Calculations on TiAl2 (#65) (-3.6% (001) biaxial strain, out-of-plane dimension fixed) with PET-OMAD-S (machine-learned potential) (remark: without LO-TO splitting) yield an ω_max(Γ) of 390 1/cm. Calculations on Sc4AlN5 (#166) with PBEsol yield a lattice parameter a of 3.113 Å, a cell parameter along the c axis of 37.96 Å, a theoretical density of 4.329 g/cm^3, an average nearest-neighbor distance of 2.188 Å, a min. N–1NN distance of 2.119 Å and a largest N–ligand distance in the first coordination shell of 2.220 Å. With optB86b-vdW, we obtain for W4As3Te2Br3 (Pm) (remark: doubtful: it includes the strain energy of another functional's geometry) a ΔH_f of -0.01 eV atom⁻¹. With PBE, we obtain for GdScIr4 (#216) a net magnetization of 1.17 μ_B/atom. With SevenNet-0+D3(BJ) (machine-learned potential), we obtain for hexagonal Gd2O3 (P-3m1) (+1.6% uniaxial strain along [0001]) a mean atomic volume of 14.2 A^3/atom. As measured, unstrained Gd2O3 (Ia-3) has a volume of 15.70 Å³/atom (diffraction). Calculations on VMoO5 (P4/n) (+2.4% shear strain between [001] and [110]) with r2SCAN yield a net magnetization of 0.14 μ_B/atom. Calculations on Sc4Co7Ge6 (Im-3m) with r2SCAN yield an average DOS within approximately ±0.4 eV of the Fermi level of 0.545 states/eV per atom. Calculations on LiCaHSnO4 (#4) with rSCAN yield a calculated band-gap energy of 3.21 eV. With PBE+D3(BJ), we obtain for a sheet of diantimony tritelluride (under an in-plane biaxial strain of +3%) an E_vac − E_VBM of 5.10 eV. With SevenNet-l3i5 (machine-learned potential), we obtain for BaSrTiNbO6 (F-43m) a mean atomic volume of 13.4 A^3/atom. With PBE, we obtain for lead(II) titanate (#160) (uniaxial [0001] strain of +1%) a mean atomic volume of 13.0 A^3/atom. In the lab, unstrained PbTiO3 (P4mm) shows a volume of 12.67 Å³/atom (158 K, diffraction). With PBE, we obtain for HgZn2Sn (#216) (with the lattice vectors of HgZn2Pb) an average DOS within approximately ±0.2 eV of the Fermi level of 0.477 states/eV per atom and an average Fermi velocity of 10.36 10⁵ m/s. Calculations on 15R-carborundum (#160) (+1% (0001) biaxial strain, out-of-plane dimension fixed) with AM05 yield a calculated E_g (direct) of 3.136 eV. As measured, unstrained SiC (cubic, F-43m) has a smallest direct gap of 6.0 eV (300 K). With vdW-DF-cx, we obtain for titanium(IV) oxide(B) (#12) (uniaxial [010] strain of +1.5%) (remark: doubtful) a m_h* (harmonic average over directions) of 3.785 m0. In experiments on unstrained TiO2 (anatase, I41/amd), the hole mass is 0.8 m_e. Calculations on zinc pyroarsenate (#12) (uniaxial [010] strain of +2%) with r2SCAN yield a largest O–ligand distance in the first coordination shell of 1.716 Å and an average Poisson strain of -0.724 %. With rev-vdW-DF2, we obtain for Pb2SnTiO6 (#99) an electron band mass of 0.55 m0. Calculations on TaNbSe5 (#63) (at 2 GPa) with r2SCAN yield a largest Nb–ligand distance in the first coordination shell of 2.461 Å and a (V − V_0)/V_0 of -4.415 %. With PBEsol, we obtain for IrRhCo2 (#8) (uniaxial [010] strain of -2%) a largest Rh–ligand distance in the first coordination shell of 2.625 Å and an average Poisson strain of 0.483 %. With PBE, we obtain for AuAlAsCl (R3m) a m_h* (harmonic average over directions) of 0.325 m0. With PBEsol, we obtain for ZnSc2O4 (Fd-3m) a m_h* (harmonic average over directions) of 0.922 m0, a modulus of rigidity (Hill average) of 75.98 GPa, a Hill-averaged Young's modulus of 197.1 GPa, an elastic stiffness constant C11 of 240.2 GPa and an elastic stiffness constant C12 of 122.5 GPa. Calculations on PbGe3Se4 (#6) with rev-vdW-DF2 yield a calculated E_g (direct) of 0.727 eV. With HSE06, we obtain for SnSiO4 (#65) (+1.5% (001) biaxial strain, out-of-plane dimension fixed) a calculated E_g (direct) of 3.309 eV. With EAM (force field), we obtain for Co2Pt2PdNi (C2/m) a mean atomic volume of 12.9 A^3/atom. With MS2, we obtain for Nb2O5 (I4/mmm) a calculated E_g (direct) of 1.248 eV. Experimentally, Nb2O5 (orthorhombic, Pbam) has a band gap of 3.5 eV. Calculations on AlBN2 (#115) (under biaxial strain of +2% in the (100) plane) with PBEsol+D3 yield a calculated E_g (direct) of 2.805 eV. Calculations on ThRu2Ga2 (#139) with r2SCAN yield a theoretical density of 10.45 g/cm^3, an average nearest-neighbor distance of 2.610 Å, a lattice parameter a of 4.443 Å, a cell parameter along the c axis of 9.233 Å and a mean bond length between the Ga site and its 5 nearest neighbours of 2.468 Å. Calculations on Cd2SnGeO6 (#146) (+2.4% (0001) biaxial strain, out-of-plane dimension fixed) with LDA yield a m_h* (harmonic average over directions) of 2.859 m0. With HSEsol, we obtain for a sheet of Pb2SSe (+4% uniaxial strain along a shortest lattice vector, other dimensions held) a calculated band-gap energy of 1.60 eV. With Tersoff (force field), we obtain for hexagonal-diamond germanium (under biaxial strain of -2.4% in the (10-10) plane) (remark: without LO-TO splitting) an ω_max(Γ) of 351 1/cm. Measurements on unstrained Ge (4-layer polytype, P63/mmc) find a highest zone-centre phonon of 299 cm⁻¹ (powder, Raman). Calculations on Cs2Ge2Br3I3 (#47) with PBE (remark: without LO-TO splitting) yield an ω_max(Γ) of 121 1/cm. Calculations on magnesium titanium trioxide (#221) with PBE yield a B_0 of 180 GPa. Experiment gives MgTiO3 (R-3) a bulk modulus of 161 GPa (single crystal, high-pressure single-crystal X-ray diffraction). Calculations on hafnium diboride (#191) (with the lattice vectors of NbB2) with WC yield an average DOS within approximately ±0.2 eV of the Fermi level of 0.098 states/eV per atom.